First-principles data

Within r2SCANh, anatase HfO2 in I41/amd, tetragonal is found to have a mean atomic volume of 14.0 A^3/atom. In experiments on HfO2 (P21/c), the volume is 11.53 Å³/atom (diffraction).

WMoO5Cl2 in P-1, triclinic was studied in r2SCAN+rVV10, where its density equals 4.59 g/cm³, its ΔE vs. competing phases equals 43 meV atom⁻¹ and its E_coh equals 5.39 eV atom⁻¹.

sodium nickel fluoride (NaNiF4) in Cmc21, orthorhombic was studied in DFT-r2SCAN (remark: the magnetic order is undecided), where its magnetization M equals 0.17 μ_B/atom.

Within DFT-PBE, B1 LiH is found to have a mean atomic volume of 8.0 A^3/atom. Measurements on it find a volume of 8.45 Å³/atom (diffraction).

Within DFT-r2SCAN, cesium molybdenum fluoride (CsMo2F7) in P4/mmm, tetragonal is found to have a formation energy per atom of -2.71 eV atom⁻¹.

Within DD-r2SCANH with spin-orbit coupling, mercury indium gallium telluride (Hg2InGa3Te8) in P-4, tetragonal is found to have a calculated band gap of 1.29 eV.

copper manganese fluoride (CuMnF4) in P21/c, monoclinic was studied in DFT-r2SCAN, where its density equals 4.42 g/cm³, its ΔE vs. competing phases equals -16 meV atom⁻¹ and its E_coh equals 4.15 eV atom⁻¹.

Within DFT-r2SCAN, francium palladium bromide (Fr2PdBr4) in I4/mmm, tetragonal is found to have a magnetization M of 0.00 μ_B/atom.

Within HSEsol, NaGaSiS4 in I-4, tetragonal is found to have a calculated direct gap Eg^dir of 4.84 eV, a density of 2.55 g/cm³ and a ΔE vs. competing phases of 27 meV atom⁻¹.

potassium uranium oxide (K2U2O7) in P21/m, monoclinic was studied in r2SCAN+rVV10, where its mean atomic volume equals 16.3 A^3/atom. As measured, K2U2O7 (P21) has a volume of 15.93 Å³/atom (diffraction).

rubidium vanadium oxide (RbVO2) in I-42d, tetragonal was studied in r2SCAN+rVV10, where its density equals 4.24 g/cm³, its E_coh equals 5.11 eV atom⁻¹ and its D(EF) equals 0.03 per eV per atom.

Within DFT-r2SCAN, TaSn2 in Fddd is found to have a bulk elastic modulus of 112 GPa.